Calculated properties

- Ca2Au (Cmce), +0.5% uniaxial strain along [100]: r2SCAN volume per atom 34.0 A^3/atom
- Co₆Zn₃Sn₂Pb (Immm): TM DOS near EF (about ±0.4 eV) 0.663 states/eV per atom, spin polarization near the Fermi level 3.86 %, maximum site-projected spin moment 0.547 Bohr magnetons
- Rb₃TlCl₄ (I4/mmm): PET-OMat-S+D3(BJ) (machine-learned potential) volume per atom 35.0 A^3/atom
- 1T-TiTe₂ (P3̄m1): GW (G₀W₀@PBEsol) theoretical electronic band gap 0.00 eV [lab value: band gap 0 eV (metallic, no gap)]
- Au2AgAl (R-3m): LDA ΔEf -0.20 eV per atom
- WAl₅ (R32), +2.4% uniaxial strain along [1-100]: PET-MAD-S 1.6 (machine-learned potential) lowest zone-center optical phonon frequency (negative if imaginary) 145.6 cm-1
- LaYNi2 (Pm): HSE06 theoretical electronic band gap 0.00 eV
- Y₂ZnIn (I4/mmm): LDA DOS near EF (about ±0.4 eV) 0.701 states/eV per atom
- KSe₄S₄ (I4̄): HSE06 theoretical electronic band gap 0.00 eV
- SrLaAgSe₃ (C2/m): PBEsol hole effective mass (harmonic mean over directions) 0.326 m0, Hill shear modulus 23.16 GPa, Hill-averaged Young's modulus 60.01 GPa, Poisson's ratio from the Hill-averaged bulk and shear moduli 0.296, polycrystalline P-wave velocity 3.688 km/s, polycrystalline shear wave velocity 1.986 km/s
- SrMgTiPt₂ (I4̄m2): HSE06 DOS near EF (about ±0.2 eV) 0.587 states/eV per atom, Hill shear modulus 29.53 GPa, Hill-averaged Young's modulus 79.99 GPa, C11 126.2 GPa, C12 66.88 GPa, C13 75.04 GPa
- In₄NSb₂As (Pm): HSEsol volume per atom 26.5 A^3/atom
- beta-Ga₂O₃: PBEsol (remark: without LO-TO splitting) ω_max(Γ) 733 cm-1 [lab value: highest zone-centre phonon 767 cm⁻¹ (at room temperature, by Raman scattering, on a single crystal)]
- Re₄S₄Te₃Se (R3m): MACE-MPA-0 (machine-learned potential) ΔEf -0.43 eV per atom
- NbSi₂ (Cmcm): HSEsol (remark: without LO-TO splitting) ω_max(Γ) 454 cm-1
- Al₂SbAs (P4̄m2), 2 + 2 superlattice: PBEsol+D3(BJ) (remark: doubtful: it includes the strain energy of another functional's geometry) ΔEf -0.17 eV per atom
- InGaAsP (P-4m2), +0.75% uniaxial strain along [001]: GFN1-xTB (tight binding) (remark: without LO-TO splitting) ω_max(Γ) 348 cm-1
- Ti₆GaAs₂ (P6̄2m): HSE06 DOS near EF (about ±0.2 eV) 0.278 states/eV per atom, Hill shear modulus 81.10 GPa, Hill-averaged Young's modulus 205.3 GPa, C11 272.6 GPa, C12 99.26 GPa, C13 102.8 GPa
- Cs₂PoI₆ (I4/m), +3% biaxial strain in the (001) plane: PBEsol (remark: without LO-TO splitting) ω_max(Γ) 140 cm-1
- Y₂AgSi (Fm3̄m): PET-OMAD-S (machine-learned potential) polycrystalline P-wave velocity 4.486 km/s, polycrystalline shear wave velocity 2.296 km/s, Debye temperature (elastic) 274.2 K
- LiNi₂Sb (Fm3̄m): r2SCAN ρ 7.828 g/cm3, mean nearest-neighbour distance 2.569 angstrom, a-axis length 5.933 angstrom, average nearest-neighbor distance at the 8-coordinate Li site 2.569 angstrom
- Sc₄HfZrCo₆ (I4/mmm): PBEsol ΔEf -0.37 eV per atom
- Hf₃C₂ (P3̄m1), on the lattice of Sc3C2: PBEsol theoretical electronic band gap 0.00 eV
- Fe4Co5 (I4/mmm): PBEsol+DMFT largest screened d-shell local moment in the paramagnetic phase 1.561 Bohr magnetons, largest equal-time local magnetic moment of any d shell 2.288 Bohr magnetons, quasiparticle mass renormalization 2.793